Computed values

ZrZnCu2Se4 [I-42m]; AM05; volume: 22.5 Å³/atom
ordered Mn2FeGe0.5Si0.5 [P-4m2], neutral Fe antisite on the Si site, 32-atom cell, chemical potentials of the pure elements; r²SCAN (remark: doubtful: the cell may not be fully relaxed); formation energy: 1.14 eV
VCu2 [P6/mmm], (10-10) surface, 17.9 Å film; GGA-PBEsol; work function: 5.16 eV
Bi2CeLi3 [P-3m1]; MACE-MPA-0 (machine-learned potential); volume: 23.9 Å³/atom [experiment: volume 23.63 Å³/atom (200 K, diffraction)]
In2S3 [Imm2], (100) surface, 11.8 Å film; PBEsol+D3(BJ); electron affinity: 4.63 eV
La5FeAg2 [Pbam], (010) surface, 18.3 Å film; MS-PBEl; work function: 2.84 eV
InAu3Zr4 [P4/mmm], neutral Zr antisite on the In site, 32 atoms per supercell; r²SCAN; density of states within about 0.4 eV of the Fermi level: 0.967 states/eV per atom
TiPdIn [P63/mmc], (10-10) surface, 8.0 Å film; HSE; calculated band gap: 0.00 eV
Sn5Sr3 [Cmcm]; GGA-PBEsol; density of states within about 0.4 eV of the Fermi level: 0.404 states/eV per atom
NiRhF6 [R-3]; HISS; calculated gap between filled and empty levels: 3.092 eV; largest spin moment on one atom: 1.809 μB
Pb6S5Se [P-3m1], S-site N (site 2 of 3), substituted fraction x = 1/15; r2SCAN+rVV10 (remark: doubtful: the moment doesn't fit the electron count, so bands are partly filled on this k-mesh); net spin moment of the cell: 0.752 μB; largest spin moment on one atom: 0.108 μB
Zn4CdMgO6 [Pm], Mg-site Li, substituted fraction x = 1/4; AK13; calculated widest gap near the Fermi level: 2.037 eV; calculated gap between filled and empty levels: 0.000 eV
ordered In0.375Ga0.5Al0.125As [Amm2], neutral In monovacancy (site 2 of 3), 32 atoms per supercell; GGA-PBEsol; mean outward shift of the defect site's first shell of neighbours: -0.320 Å; largest shift of a host atom: 0.403 Å
Rb4HCl2Br [P2/m], neutral Cl vacancy (site 1 of 2), 32-atom cell; GGA-PBEsol; net spin moment of the cell: 1 μB; largest spin moment on one atom: 0.023 μB
silver selenide [Pnma]; r²SCAN; volume: 20.4 Å³/atom [experiment: Ag2Se (P212121): volume 19.80 Å³/atom (diffraction)]
HfTeSe4, Se-site Cl (next to 2 Hf and 1 Te) in a sheet, substituted fraction x = 1/24; AM05 (remark: doubtful); work function: 4.52 eV